compound & space group & system & functional & remark & result & experiment \\
\hline
YOCl(101) surface & P4/nmm, #129 & 6.6 Å film & MACE-MPA-0 (machine-learned potential) & - & surface energy 0.7 J/m^2 & - \\
Cs2FI & P4/mbm & (100) surface, 13.1 Å film & vdW-DF-C09 & - & IP 3.3 eV & - \\
anti-PbCl2-type Cs$_{2}$Se & - & neutral vacant Cs site (VCs) (3-fold site), 24-atom cell & PBEsol & - & average displacement of first-nearest-neighbor atoms away from the defect site 0.310 Å; maximum displacement of a host atom from its unrelaxed position 0.430 Å & - \\
Ti$_{2}$AuCuSi$_{4}$ & P$\bar{4}$m2, #115 & Hf substituting for Ti (HfTi), 1 in 8 & PBEsol & - & a-axis length 3.635 Å; unit cell dimension c 8.691 Å; mean dopant-site bond length (CN = 12) 2.807 Å; lattice volume change on a per-atom basis 1.275 % & - \\
ordered In$_{0.5}$Al$_{1.5}$O$_{3}$ & R3, #146 & neutral vacant Al site (VAl) (site 2 of 3), 40-atom cell, from the pure elements & PBEsol & - & E$_{form}$ 12.0 eV & - \\
ordered GeSn$_{0.5}$Si$_{1.5}$N$_{4}$ & Cm, #8 & - & PW91 & doubtful: it includes the strain energy of another functional's geometry & ΔE$_{mix}$ vs. R3m GeSi$_{2}$N$_{4}$ and R3m GeSn$_{2}$N$_{4}$ 111.7 meV per atom & - \\
Ga$_{3}$PAs$_{2}$ & P3m1, #156 & Te substituting for As (TeAs) (site 1 of 4), 1 in 12 & LDA & - & a-axis length 3.971 Å; unit cell dimension c 19.16 Å; mean dopant-site bond length (CN = 4) 2.655 Å; lattice volume change on a per-atom basis 2.696 % & - \\
tetragonal AgGaS$_{2}$ & - & - & HSE06@PBE & - & theoretical direct gap E$_{g}$,dir 2.136 eV & band gap = 2.73 eV \\
ordered MgTe$_{0.25}$Se$_{0.75}$ & R3m, #160 & neutral vacant Se site (VSe) (site 1 of 3), under -3% of biaxial strain in the (0001) plane (on the ordered crystal's own axes), 32-atom cell, from the pure elements & PBEsol+D3(BJ) & doubtful: it includes the strain energy of another functional's geometry & E$_{form}$ 4.2 eV & - \\
Ti2MoAl & Fm-3m & - & PBE & doubtful: it includes the strain energy of another functional's geometry & ΔE$_{f}$ -0.3 eV atom⁻¹ & - \\
ZrTi3Si8 & Amm2 & neutral Ti vacancy (site 2 of 2), 36-atom cell, from the pure elements & r2SCAN+SOC & doubtful: it includes the strain energy of another functional's geometry & E$_{form}$ 2.9 eV & - \\
Ni2GeSi & Pmc21 & - & PBEsol & - & a-axis length 3.388 Å; unit-cell edge length b 5.640 Å; unit cell dimension c 5.223 Å; crystallographic density D$_{x}$ 7.258 g/cm^3; average distance from each atom to its closest neighbor 2.292 Å; shortest interatomic contact 2.268 Å & - \\